With DFT-r2SCAN, we obtain for CoReTi2 [No. 225] a B_0 of 200 GPa.
Calculations on CTi3W [No. 221] with DFT-r2SCAN yield a B_0 of 194 GPa.
With DFT-r2SCAN, we obtain for NTi4Zr [No. 15] a B_0 of 135 GPa.
With DFT-r2SCAN, we obtain for MnN4Sc3 [No. 221] a B_0 of 206 GPa.
With DFT-r2SCAN, we obtain for Zn5Si2O8(O2) [C2221] a B_0 of 110 GPa.
Calculations on ScTaB3 [Cmcm] with DFT-r2SCAN yield a B_0 of 241 GPa.
With DFT-r2SCAN, we obtain for RaNdFe2O5 [P4/mmm] a B_0 of 145 GPa.
With DFT-PBEsol, we obtain for ScTi3V4Mo4B8C4 [Amm2] a B_0 of 279 GPa.
Calculations on Al4Ho3Pt2 [No. 189] with DFT-PBEsol yield a B_0 of 106 GPa.
With DFT-r2SCAN, we obtain for C2Ta3 [No. 70] a B_0 of 273 GPa.
With DFT-r2SCAN, we obtain for IrNb2Ru2 [No. 139] a B_0 of 262 GPa.
Calculations on B2MoNiTa [No. 44] with DFT-r2SCAN yield a B_0 of 302 GPa.
With DFT-r2SCAN, we obtain for rock salt zirconium(III) nitride [No. 225] a B_0 of 264 GPa. In the lab, it shows a bulk modulus of 216 GPa (single crystal, from measured single-crystal elastic constants).
Calculations on TiVC2 [R-3m] with DFT-r2SCAN yield a B_0 of 293 GPa.
Calculations on HfRuRh2In2 [Cmmm] with DFT-r2SCAN yield a B_0 of 185 GPa.
Calculations on Co3CuSi8 [No. 221] with DFT-r2SCAN yield a B_0 of 181 GPa.
With DFT-r2SCAN, we obtain for BeCsP [No. 194] a B_0 of 45 GPa.
Calculations on NbN (niobium(III) nitride) [No. 187] with DFT-r2SCAN yield a B_0 of 333 GPa. Experimentally, NbN (hexagonal epsilon-NbN, P63/mmc) has a bulk modulus of 373.3 GPa (ceramic, 300 K, ultrasonic interferometry).
Calculations on BrCLa2 [No. 166] with r²SCAN+rVV10 yield a B_0 of 67 GPa.
With DFT-r2SCAN, we obtain for Ta3Mo2B2 [Cmmm] a B_0 of 269 GPa.
With DFT-r2SCAN, we obtain for ZnS2 (zinc disulfide) [No. 205] a B_0 of 81 GPa.
With DFT-r2SCAN, we obtain for Cd3GeO5 [P21] a B_0 of 121 GPa.
With DFT-r2SCAN, we obtain for Sr7In3O2 [Cmmm] a B_0 of 40 GPa.
Calculations on Ni20P13Zr6 [No. 174] with DFT-r2SCAN yield a B_0 of 206 GPa.
Calculations on InNb3 [No. 123] with DFT-r2SCAN yield a B_0 of 150 GPa.
With DFT-PBEsol, we obtain for ErOs [No. 221] a B_0 of 154 GPa.
With DFT-r2SCAN, we obtain for CGaTaW [No. 186] a B_0 of 213 GPa.
Calculations on Re4Si2Y [No. 65] with DFT-r2SCAN yield a B_0 of 193 GPa.
With DFT-r2SCAN, we obtain for MgRh4WY3 [No. 107] a B_0 of 119 GPa.
With DFT-r2SCAN, we obtain for Al2Fe6H [No. 225] a B_0 of 151 GPa.
Calculations on ordered Hf0.2Ti0.8C [No. 139] with DFT-r2SCAN yield a B_0 of 254 GPa.
With DFT-r2SCAN, we obtain for B2FeMn2 [No. 59] a B_0 of 215 GPa.